First-principles data

Crystal  Space group  Case  Method  Remark  Result  measured
MgHgF₃  Pm-3m  -  AM05+U  -  average volume per atom 12.9 Å^3/atom  -
Au₂Ag  P6₃/mmc  -  PBEsol  -  average DOS within approximately ±0.2 eV of the Fermi level 0.255 states/eV per atom  -
H-LaBO₃  -  -  PBE+D3  -  conduction-band effective mass 2.72 m_e  -
SnCdZn2O4  Pm  -  PBE  -  density 6.072 g/cm³; mean nearest-neighbour distance 2.058 Å; unit-cell parameter a 5.690 Å; b lattice parameter 3.451 Å; unit-cell edge length c 5.963 Å; interaxial angle β in the conventional cell 95.89 °  -
half-Heusler MnNiSb  F-43m  -  PBEsol  -  average volume per atom 16.4 Å^3/atom  volume 17.35 Å³/atom (diffraction)
CrMnBi₂  Pnnm  -  LDA  doubtful: it includes the strain energy of another functional's geometry  heat of formation 0.52 eV atom⁻¹  -
HfZrGe₂O₈  I-4  -1% uniaxial strain along [110]  PET-MAD-S 1.6 (machine-learned potential)  -  strain energy per atom 0.924 meV/atom; uniaxial stress (tension positive) -2.923 GPa  -
GaAl₂N₃  Cm  Cm order with 39% unlike pairs  PBE  -  E − E(Cm order, 50% unlike pairs) 1.477 meV/atom  -
beta-HgS  -  -  r2SCAN+rVV10  -  K_0 61 GPa  HgS (cinnabar, P3121): bulk modulus 19.4 GPa (diamond-anvil powder XRD)
InBiO₂  P4mm  -  r2SCAN  doubtful: it includes the strain energy of another functional's geometry  heat of formation -1.20 eV atom⁻¹  -
Ta7W  Im-3m  +3% biaxial strain in the (001) plane  EAM (force field)  -  average volume per atom 18.1 Å^3/atom  -
ScInN₂  P3m1  -  PET-MAD-S 1.6 (machine-learned potential)  -  G_VRH 121.1 GPa; E_VRH 301.4 GPa; elastic stiffness coefficient c11 386.5 GPa; elastic stiffness coefficient c12 110.9 GPa; elastic stiffness coefficient c13 95.92 GPa; elastic stiffness coefficient c33 387.3 GPa  -
HfTiOs₂As₂  Amm2  -1% biaxial strain in the (100) plane  LDA  -  unit-cell parameter a 7.744 Å; b lattice parameter 11.05 Å; unit-cell edge length c 6.365 Å; density 13.84 g/cm³; mean nearest-neighbour distance 2.521 Å; minimum distance from As to its nearest neighbors 2.441 Å  -
hexagonal BN  -  -1.6% uniaxial strain along [1-100]  rev-vdW-DF2  -  lowest optical-branch frequency at the BZ center (negative for an imaginary mode) 33.58 cm^-1  -
Rb₄SnS₄  P-43m  on the lattice of Cs4SnS4  PET-MAD-S 1.6 (machine-learned potential)  -  G_VRH 8.15 GPa; E_VRH 17.19 GPa; elastic stiffness coefficient c11 17.24 GPa; elastic stiffness coefficient c12 1.03 GPa; elastic stiffness coefficient c44 8.18 GPa  -
wurtzite LiCl  -  -  vdW-DF-cx  -  average volume per atom 21.4 Å^3/atom  LiCl (Fm-3m): volume 17.00 Å³/atom (diffraction)
SrMg₂  I4/mmm  -  PBE  -  average volume per atom 31.9 Å^3/atom  SrMg2 (P63/mmc): volume 31.40 Å³/atom (diffraction)
GeSi₉  R3m  +1.6% uniaxial strain along [0001], other dimensions held  PBEsol  -  calculated min. direct gap 1.390 eV  -
CoPd  P3m1  +1% biaxial strain in the (11-20) plane  PBE  -  unit-cell parameter a 2.693 Å; unit-cell edge length c 17.35 Å; density 10.18 g/cm³; mean nearest-neighbour distance 2.568 Å; minimum distance from Co to its nearest neighbors 2.443 Å; longest Co–neighbour distance in the first coordination sphere 2.694 Å  -
AlB₅N₆  P-62m  -  HSE06@PBE  -  calculated min. direct gap 5.230 eV  -
TaP  I4₁md  -1.5% uniaxial strain along [100]  PBEsol  -  strain energy per atom 2.934 meV/atom; uniaxial stress (tension positive) -4.072 GPa  -
wurtzite BeTe  P6₃mc  +1.5% biaxial strain in the (0001) plane, other dimensions held  GFN1-xTB (tight binding)  -  strain energy per atom 6.613 meV/atom; mean in-plane stress (negative in compression) 3.186 GPa  -
delta-Ni₂Si  -  +3% uniaxial strain along [100], other dimensions held  r2SCAN  -  average DOS within approximately ±0.4 eV of the Fermi level 0.390 states/eV per atom  -
SrGa2Se4  Cccm  +2.4% biaxial strain in the (010) plane  PBEsol  -  calculated energy gap 1.70 eV  -
Fe₃C₂Ge  P6₃/mmc  -  PET-OMat-S (machine-learned potential)  -  elastic stiffness coefficient c44 16.71 GPa; Hill-averaged Poisson ratio 0.400; isotropic aggregate V_P 5.513 km s⁻¹; polycrystalline transverse sound velocity 2.247 km s⁻¹; Debye temperature from elastic constants 353.5 K  -
LaBiAl2O6  P42/mcm  -  PBE  doubtful: it includes the strain energy of another functional's geometry  ΔE relative to the I-42m configuration 2.290 meV/atom  -
LiCuH₂  R-3m  started as R-3m  PBE  -  average volume per atom 8.9 Å^3/atom  -
GeSb₂SeTe₃  -  freestanding sheet, +2.4% uniaxial strain in its plane, at right angles to a shortest lattice vector  MACE-MPA-0 (machine-learned potential)  -  strain energy per atom 2.064 meV/atom; in-plane uniaxial stress (+ tensile, − compressive) 1.238 N/m  -
SnSi₂Ge₃  I-4m2  -  PBE  -  average volume per atom 24.4 Å^3/atom  -
wüstite (FeO)  -  -  LDA  -  average DOS within approximately ±0.2 eV of the Fermi level 0.674 states/eV per atom; mean magnitude of the group velocity on the Fermi surface 3.103 10⁵ m/s; spin polarization around the Fermi energy -94.02 %; maximum site-projected spin moment 3.420 Bohr magnetons  ordered moment 4.03 μB (for Fe, for the composition Fe₀.₉₉O, at 8 K, by neutron diffraction, on a powder)
CuPt-ordered In₂PAs  R3m  -1% uniaxial strain along [0001]  PBE  -  lowest optical-branch frequency at the BZ center (negative for an imaginary mode) 46.60 cm^-1  -
Sc₄HfZrO₁₀  Amm2  -  PBE  -  calculated energy gap 4.52 eV  -